r2SCAN predicts that Fe2CoGa (F-43m) has a lattice constant a of 5.736 Å.
r2SCAN0 gives Cs2CrO4 (Pnma) a computed band gap of 5.87 eV.
Measurements on RbSb (P212121) find a formation enthalpy of -100 kJ/mol (298.15 K, National Bureau of Standards selected value). MS2 gives RbSb (P2_12_12_1) a formation energy of -0.44 eV/atom.
BEEF-vdW gives alpha-MnS (Fm-3m) (remark: in its own antiferromagnetic order) a net magnetic moment of 0.00 μB/atom.
HSEsol predicts that KNb3O8 (Cmcm) has a highest phonon at Γ with LO-TO splitting of 1041 cm⁻¹.
As measured, BaDy2CuO5 (Pnma) has a = 12.206, b = 5.673, c = 7.136 Å (diffraction, on the paper's own axes). r2SCAN0 gives green phase BaDy2CuO5 a lattice constant a of 12.104 Å, a lattice constant b of 5.632 Å and a lattice constant c of 7.100 Å.
Experimentally, Ni2HfAl (Fm-3m) has a formation enthalpy of -232.8 kJ/mol, or -0.6032 eV/atom (high-temperature direct synthesis calorimetry). PBE predicts that L21 Ni2HfAl has a formation energy of -0.62 eV/atom.
Experiment gives BiTeI (P3m1) a formation enthalpy of -82.58 kJ/mol (298 K, EMF data of Aliev and Babanly 2008). revPBE predicts that BiTeI (P3m1) (remark: it relaxed far from the starting structure) has a formation energy of -0.40 eV/atom.
AM05 predicts that rocksalt VN (Fm-3m) has a net magnetic moment of 0.00 μB/atom.
Experimentally, WTe2 (Pmn21) has a formation enthalpy of -38 kJ/mol (single crystal, 298.15 K, fluorine combustion calorimetry). HSEsol gives WTe2 (Pmn21) a formation energy of -0.17 eV/atom.
PBE predicts that ilmenite NiTiO3 (R-3) has an electronic permittivity of 8.27.
Experimentally, BaSe (Fm-3m) has a formation enthalpy of -89 kcal/mol (298.15 K). optB86b-vdW gives rocksalt BaSe (Fm-3m) a formation energy of -2.14 eV/atom.